Simulation summary

When HfTi2O6 (#21) is calculated with PBE, the theoretical density is 3.157 g/cc, the mean nearest-neighbour distance is 1.835 Å, the a-axis length is 5.813 Å, the unit-cell parameter b is 10.34 Å, the lattice constant c is 6.477 Å and the mean Hf-site bond distance (CN = 4) is 1.950 Å. We ran LDA on 1T-PtSe2 (P-3m1) (-2.25% biaxial strain in the (0001) plane) (remark: without LO-TO splitting) and found that its highest optical phonon frequency at Γ is 228 1/cm. When NdNiPdAl3 (P63/mmc) (-1% biaxial strain in the (0001) plane) is calculated with PBEsol, the calculated bandgap is 0.00 eV. When InBr (indium monobromide) (#63) is calculated with r2SCAN, the electron band mass is 0.25 m0. We ran PBEsol on Ti2HfCN2 (#44) (under uniaxial strain of -0.5% in the [100] direction) and found that its volume is 10.3 Å^3/atom. When SiC (P63mc) is calculated with PBE, the a-axis length is 3.095 Å, the lattice constant c is 40.50 Å, the theoretical density is 3.172 g/cc, the mean nearest-neighbour distance is 1.895 Å, the shortest C–neighbor distance in the first coordination shell is 1.894 Å and the largest C–ligand distance in the first coordination shell is 1.904 Å. When SiC (α (hexagonal), P63mc) is measured, the density is 3.217 g/cm³. We ran HSE06@PBE on Ge4OS3 (#6) (under uniaxial strain of -1.6% in the [010] direction) and found that its calculated direct gap Eg,dir is 2.009 eV. When ordered W0.375Mo0.625N (#8) (under uniaxial strain of +0.5% in the [001] direction) is calculated with PET-OMat-S (machine-learned potential), the volume is 10.2 Å^3/atom. We ran PBEsol on ilmenite magnesium metatitanate and found that its volume is 10.2 Å^3/atom. Measurements on it find a volume of 10.25 Å³/atom (diffraction). When K4InTaCl12 (#166) is calculated with PBEsol, the volume is 28.0 Å^3/atom. When ordered Mg0.5Hg0.5S (#160) (-2.4% isotropic strain within the (0001) plane) is calculated with PET-OMAD-S (machine-learned potential), the volume is 23.2 Å^3/atom. When L10 FeNi (#123) is calculated with r2SCAN, the volume is 11.2 Å^3/atom. Experiment gives it a volume of 11.49 Å³/atom (diffraction). When Rb3Mn2O4 (#63) is calculated with PBE+U, the volume is 20.6 Å^3/atom. When RbBr2Cl (#123) is calculated with HSE06@PBE, the calculated bandgap is 2.86 eV. We ran PET-OMAD-S (machine-learned potential) on ScRuP (P-62m) (-2% biaxial strain in the (0001) plane) and found that its total energy per atom referenced to zero strain is 11.15 meV per atom and its average in-plane stress (tensile positive) is -6.369 GPa. We ran LDA on trigonal elemental selenium (#152) (remark: doubtful: it relaxed to a cell whose proportions differ from the given one's by over 8%; without LO-TO splitting) and found that its highest optical phonon frequency at Γ is 198 1/cm. Experimentally, it has a highest zone-centre phonon of 237 cm⁻¹ (trigonal, A1 mode, Raman scattering). We ran TPSS on Zr4CN3 (#65) (+1.5% isotropic strain within the (001) plane) and found that its density of states N(E) averaged over approximately EF ± 0.2 eV is 0.284 states/eV per atom. When ordered Hf0.5Ti0.5O2 (#115) (using the HfSnO4 cell parameters) is calculated with GW (G0W0 from PBE), the calculated direct gap Eg,dir is 3.770 eV. We ran PBEsol on Mg2GeSiN4 (#82) (at p = 10 GPa) and found that its harmonic mean of the directional hole effective masses is 1.284 m0. When PbSnS3 (#160) is calculated with rev-vdW-DF2, the density of states N(E) averaged over approximately EF ± 0.2 eV is 0.156 states/eV per atom. We ran HSE06 on ordered Al0.5In0.5Sb (#160) and found that its calculated bandgap is 1.44 eV. When Pd3Fe (#221) (using the Co3Fe cell parameters) is calculated with PBEsol, the bulk modulus K is 675 GPa. Measurements on Pd3Fe (atomically ordered cubic (Cu3Au type), Pm-3m) find a bulk modulus of 183 GPa (high-pressure powder neutron diffraction). We ran PET-MAD-S 1.6 (machine-learned potential) on RuFe3C4 (R3) and found that its volume is 8.9 Å^3/atom. When KAs4O6I (#191) is calculated with LDA, the volume is 17.3 Å^3/atom. Measurements on KAs4O6I (P6/mmm) find a volume of 18.35 Å³/atom (diffraction). We ran BLYP on GaInB2N4 (P3m1) and found that its density of states N(E) averaged over approximately EF ± 0.2 eV is 0.572 states/eV per atom. We ran LDA on RbCdF3 (Pm-3m) and found that its E_form is -2.59 eV/atom. We ran PBE+D3 on BiSbTe3 (P2/m) (+1% uniaxial strain along [010]) and found that its volume is 34.5 Å^3/atom. When Bi2WO6 (Aea2) is calculated with PET-OMAD-S (machine-learned potential), the volume is 13.8 Å^3/atom. Experimentally, Bi2WO6 (Pca21) has a volume of 13.53 Å³/atom (296 K, diffraction). We ran PBE on LaH2F (#123) (remark: without LO-TO splitting) and found that its highest optical phonon frequency at Γ is 1169 1/cm. We ran PBEsol on TaN (tantalum mononitride) (#189) (+1% isotropic strain within the (0001) plane) and found that its total energy per atom referenced to zero strain is 4.559 meV per atom and its average in-plane stress (tensile positive) is 6.610 GPa. When Fe2Co5Ni3 (#156) is calculated with EAM (force field), the bulk modulus K is 167 GPa. When an isolated sheet of ordered GeS0.5Se0.5 (biaxial in-plane strain ε = +4%) is calculated with r2SCAN+rVV10, the ionization energy is 5.09 eV.